First-principles data

Q: What does HSE give for Cs2GeClBr3 (Immm) (-3% (001) biaxial strain, out-of-plane dimension fixed)?
A: The calculated smallest direct gap is 1.644 eV, the hole mass (harmonic mean over directions) is 0.157 m_e, the energy relative to the unstrained cell is 11.22 meV/atom and the mean in-plane stress, positive in tension is -1.677 GPa.

Task: estimate the B1WC result for BaTi2O5 (Pnma) (under uniaxial strain of +0.8% in the [010] direction).
Answer: calculated band gap 4.3 eV
In the lab, unstrained BaTi2O5 (C2) shows a band gap of 3.4 eV (single crystal, optical absorption edge).

Task: estimate the r2SCAN+rVV10 result for SnMo2Se4Te2 (P3m1).
Answer: density of states within about 0.2 eV of the Fermi level 0.164 states/eV per atom

Q: What does optB88-vdW give for Ag3Sn (Fm-3m) (cell parameters taken from Pd3Sn)?
A: The density of states within about 0.2 eV of the Fermi level is 0.199 states/eV per atom and the mean Fermi velocity is 13.03 10⁵ m/s.

Task: estimate the GGA-PBEsol result for Y3InAlN5 (R3m) (cell parameters taken from Sc3InAlN5).
Answer: mean electron effective mass 0.37 electron masses

Q: What does HSE06+D3(BJ) give for C2F6Te (P2_1/m)?
A: The calculated smallest direct gap is 3.473 eV.

Task: estimate the BEEF-vdW result for TiGeSe (P4/nmm) (under uniaxial strain of +0.5% in the [100] direction).
Answer: volume 18 Å³ per atom

Q: What does HSE give for scheelite-type SrZnF4 (biaxial ε∥ = +1%, (100) plane)?
A: The onset of strong absorption (10 per μm) is 8.417 eV, the reflectance at 589 nm is 3.161 %, the refractive index at 589 nm is 1.433, the extinction coefficient at 589 nm is 0.000, the refractive index at 193 nm is 1.520 and the extinction coefficient at 193 nm is 0.000.
In experiments on unstrained SrZnF4 (I41/a), the refractive index is 1.455 (at 589 nm, mean index of uniaxial crystal).

Task: estimate the GGA-PBEsol result for SrNiSO6 (P312).
Answer: elastic constant C13 67.83 GPa, elastic constant C33 171.9 GPa, elastic constant C44 50.31 GPa, Poisson's ratio (Hill average) 0.288, longitudinal speed of sound in a polycrystal 6.903 km/s and transverse speed of sound in a polycrystal 3.766 km/s

Task: estimate the r²SCAN result for CdGaSbS (R3m) (biaxial ε∥ = +1.5%, (11-20) plane).
Answer: volume 28 Å³ per atom

Task: estimate the r²SCAN result for Pb2SeS (P4/mmm) (shear strain of +3% between the [001] and [110] directions).
Answer: energy relative to the unstrained cell 1.503 meV/atom and shear stress 0.572 GPa

Q: What does MACE-MPA-0 (machine-learned potential) give for Ba2SrTi3O9 (Amm2)?
A: The volume is 13 Å³ per atom.

Q: What does r²SCAN give for indium β-alumina (InAl11O17) (biaxial ε∥ = -1%, (10-10) plane) (remark: without LO-TO splitting)?
A: The highest zone-center phonon frequency is 1089 cm⁻¹.

Q: What does PBEsol+U give for anatase TiO2 (I41/amd) (+2% biaxial strain in the (001) plane)?
A: The energy relative to the unstrained cell is 8.678 meV/atom and the mean in-plane stress, positive in tension is 6.041 GPa.

Q: What does TPSSh give for Mg2Hg3SeSTe3 (C2221) (on the lattice of Mg2Cd3SeSTe3)?
A: The calculated band gap is 0.9 eV.

Q: What does HSE give for B5AlN4P2 (R3) (biaxial ε∥ = -0.5%, (0001) plane)?
A: The lattice constant a is 4.909 Å, the lattice constant c is 15.15 Å, the density is 3.136 g/cm³, the mean distance to the nearest neighbour is 1.614 Å, the shortest distance from B to its first shell of neighbours is 1.466 Å and the longest distance from B to its first shell of neighbours is 1.699 Å.